First-principles data

PtTe [R-3m], tellurium-site arsenic (AsTe), 1-in-14 replacement; optB88-vdW (remark: doubtful: it includes the strain energy of another functional's geometry); substitutional energy 0.31 eV
Cd3HgS2Te2 [P3m1], (11-20) surface, film 8.7 angstroms in thickness; PET-MAD-S 1.6+D3(BJ) (machine-learned potential); surface energy γ 0.31 J/m^2
B1 ZnO, oxygen-site hydrogen (HO), 1-in-16 replacement; LDA; calculated largest spacing between adjacent energy levels near the Fermi level 1.593 eV; calculated E_gap (HOMO-LUMO) 0.000 eV; vs experiment: undoped ZnO (phase not stated): band gap 3.37 eV (bulk literature value)
LaNb2Al4 [I4/mmm], neutral lanthanum-on-niobium antisite (LaNb), supercell size: 28 atoms, reference: pure elements; r²SCAN+SOC; defect formation energy 1.14 eV
BaSr2Fe2O6 [I4/mmm]; rigid-ion Morse (force field) (remark: not the ground state); elastic stiffness coefficient c11 123.5 GPa; elastic stiffness coefficient c12 137.4 GPa; elastic stiffness coefficient c13 55.95 GPa; elastic stiffness coefficient c33 168.3 GPa; elastic stiffness coefficient c44 42.51 GPa
gamma-Ni2SiO4, nickel-site selenium (SeNi), 1-in-8 replacement; r2SCAN; total magnetic moment per cell 14 Bohr magnetons; maximum local spin moment 1.696 Bohr magnetons
SrPdGa2 [R-3m], (11-20) surface, film 6.5 angstroms in thickness; PBEsol; electronic DOS in a window of about ±0.2 eV centered on the Fermi energy 0.860 states/eV per atom
BaCaNi2Si2 [P4mm], nickel-site copper (CuNi), 1-in-8 replacement; HSE03+SOC; electronic DOS in a window of about ±0.4 eV centered on the Fermi energy 0.570 states/eV per atom
Co8Ge3Si5 [R3], neutral cobalt-on-germanium antisite (CoGe), 64-atom host supercell; PBEsol (remark: doubtful: the moment doesn't fit the electron count, so bands are partly filled on this k-mesh); total magnetic moment per cell 4.391 Bohr magnetons; maximum local spin moment 1.722 Bohr magnetons
NiCu7 [P2/m], neutral copper vacancy (VCu) (site 3 of 5), 32-atom host supercell; r2SCAN; mean radial shift ⟨Δr⟩ of the defect's first neighbours (negative if inward) -0.025 angstrom; largest host-atom relaxation distance 0.050 angstrom
WSi5C6 [P2]; PBEsol; electronic DOS in a window of about ±0.4 eV centered on the Fermi energy 0.393 states/eV per atom
Ni7GaAs2 [I4/mmm], (100) surface, film 3.6 angstroms in thickness; PBEsol; calculated band gap 0.00 eV
CoPt4 [C2/m]; PBEsol; electronic DOS in a window of about ±0.4 eV centered on the Fermi energy 1.318 states/eV per atom; near-EF spin polarization -25.91 %; maximum local spin moment 1.987 Bohr magnetons
Sr3ZnN [R-3m], zinc-site aluminum (AlZn), 1-in-7 replacement; HSE06; electronic DOS in a window of about ±0.4 eV centered on the Fermi energy 0.568 states/eV per atom
cubic InAs [F-43m], indium-site gold (AuIn), 1-in-16 replacement; HSE06; calculated E_gap (HOMO-LUMO) 0.000 eV
LaAgCu [C2/m]; PET-OMAD-S (machine-learned potential); volume per atom 20.9 A^3/atom
YInO3 [P63cm], Au substituting for In, 1 in 6; PBEsol; calculated largest spacing between adjacent energy levels near the Fermi level 1.114 eV; calculated E_gap (HOMO-LUMO) 1.114 eV; vs experiment: undoped YInO3 (P63cm): band gap 3.8 eV (powder, diffuse reflectance edge)
Ba3PbO4 [Amm2]; rev-vdW-DF2; electron effective mass 0.91 m_0
Sr3NbAl2O9 [P-3m1]; PBEsol; B0 172 GPa
BaMg2Si2 [I4/mmm]; OFR2; electronic DOS in a window of about ±0.4 eV centered on the Fermi energy 0.279 states/eV per atom
YGa3As2N2 [Pmm2]; PET-MAD-S 1.6 (machine-learned potential); volume per atom 17.8 A^3/atom
Sr2MgZn [Fm-3m]; SOGGA; electronic DOS in a window of about ±0.4 eV centered on the Fermi energy 0.814 states/eV per atom
CdZn4SeTe4 [R3m], (11-20) surface, film 8.6 angstroms in thickness; PBEsol+D3(BJ); ionisation energy 5.35 eV
HfLiAu3Hg [Cm]; MACE-MPA-0 (machine-learned potential); formation energy from the elements -0.32 eV per atom
Y2SiGeO7 [P43]; LDA (remark: doubtful: it includes the strain energy of another functional's geometry); formation energy from the elements -3.29 eV per atom
Ti2Nb2GaC3 [P63/mmc], titanium-site manganese (MnTi), dopant: Mn, 25%; HSE06; electronic DOS in a window of about ±0.4 eV centered on the Fermi energy 0.283 states/eV per atom; near-EF spin polarization -4.17 %; total magnetic moment per cell 4.201 Bohr magnetons; maximum local spin moment 3.814 Bohr magnetons
L10 VRh, vanadium-site manganese (Mn_V), 1-in-16 replacement; PBEsol; substitutional energy 0.31 eV
TaSn [P213], (001) surface, film 10.8 angstroms in thickness; r²SCAN+SOC; WF 4.12 eV
CaAl2O4 [P21/m], calcium-site titanium (TiCa), 1-in-4 replacement; HSE06; calculated largest spacing between adjacent energy levels near the Fermi level 3.361 eV; calculated E_gap (HOMO-LUMO) 3.361 eV; total magnetic moment per cell 2 Bohr magnetons; maximum local spin moment 1.554 Bohr magnetons
YBO2Se [Cmc21], (100) surface, 5.6 Å film; PBEsol; surface energy γ 0.40 J/m^2
CaRhZn [Pnma], (010) surface, film 4.4 angstroms in thickness; LDA; WF 2.57 eV
wolframite-type NiMoO4; PBEsol; calculated E_gap (HOMO-LUMO) 0.079 eV